Calculated properties

crystal; symmetry; lab value; method; remark; E_form [eV atom⁻¹]
trigonal Hf2Ta3NbC6; P-3m1, No. 164; -; DFT-HSE06; doubtful: it includes the strain energy of another functional's geometry; -0.9
orthorhombic NiAg3; Pmmm, No. 47; -; DFT-HSE06; -; 0.2
hexagonal ordered Na0.5Li0.5Se; P-6m2, No. 187; -; BEEF-vdW; -; -0.9
Pb3GeS4; R-3m; -; DFT-PBEsol; -; -0.5
tetragonal SrNiSnGe2; I4mm, No. 107; -; DFT-PBEsol; -; -0.5
SrAgZn2Al; Imm2; -; DFT-HSE06; doubtful: it includes the strain energy of another functional's geometry; -0.2
tetragonal RuCuZn; P4/nmm, No. 129; -; PET-MAD-S 1.6 (machine-learned potential); -; 0.0
orthorhombic ordered Sn0.4Ge0.3Si0.3; Imm2, No. 44; -; DFT-HSE06; doubtful: it includes the strain energy of another functional's geometry; 0.1
Ga4B2As3Sb3; P3m1; -; DFT (LDA); -; 0.2
cubic Ag3TaTe4; P-43m, No. 215; -; DFT (LDA); doubtful: it includes the strain energy of another functional's geometry; -0.1
Y2Al2Se; R-3m; -; BLYP; doubtful: it includes the strain energy of another functional's geometry; -1.1
monoclinic Sn3Ge3S2Te4; Cm, No. 8; -; PET-OMat-S (machine-learned potential); -; -0.2
In2Al4N3As3; P3m1; -; DFT (LDA); -; -0.5
orthorhombic CoPd2Ni3As3; Amm2, No. 38; -; DFT-PBEsol; -; -0.3
orthorhombic Zn2TiO4; Imma, No. 74; Zn2TiO4 (Fd-3m): formation enthalpy = -1650 kJ/mol (298 K, experimental value quoted from Kubaschewski's tables); DFT (LDA); doubtful: it includes the strain energy of another functional's geometry; -2.4
tetragonal RbKAu2C4; P-4m2, No. 115; -; optB88-vdW; -; 0.1
tetragonal ZrNb5C6; P4/mmm, No. 123; -; DFT (LDA); doubtful: it includes the strain energy of another functional's geometry; -0.7
trigonal BeCd2Zn3Te6; P3m1, No. 156; -; DFT-HSE06; -; -0.5
Fr2Li3Br5; C2/m; -; DFT-r2SCAN; -; -1.9
orthorhombic Pt2CuAl; Pmmm, No. 47; -; DFT (LDA); -; -0.7
cubic MoP; Fm-3m, No. 225; -; PET-OMAD-S (machine-learned potential); -; -0.1
tetragonal Sc8Zr2MgZn; I4/mmm, No. 139; -; DFT-r2SCAN; -; 0.0
rhombohedral SnPbTe2; R-3m, No. 166; -; MS1; -; -0.3
tetragonal GaAlPBi; P-4m2, No. 115; -; DFT-HSE06; doubtful: it includes the strain energy of another functional's geometry; -0.2
monoclinic Ca3In2As4; C2/m, No. 12; -; r2SCAN+D3(BJ); -; -1.0
monoclinic HfMoS4; C2/c, No. 15; -; r2SCAN+rVV10; -; -1.3
Cd3Zn3S4Se2; P3m1; -; DFT-HSE06; -; -0.8
Mg2HgZn3S6; P3m1; -; r2SCAN-L; doubtful: it includes the strain energy of another functional's geometry; -1.0
rhombohedral Sn2GeSiO6; R3, No. 146; -; SCAN+rVV10; doubtful: it includes the strain energy of another functional's geometry; -2.1
monoclinic ordered TaSi0.5Ge0.5; P2/m, No. 10; -; PET-OMAD-S (machine-learned potential); -; -0.2
monoclinic InGa2As2Sb; Cm, No. 8; -; DFT-HSE06; -; -0.3
tetragonal CaLa2SnN; P4/mmm, No. 123; -; DFT-HSE06; -; -1.1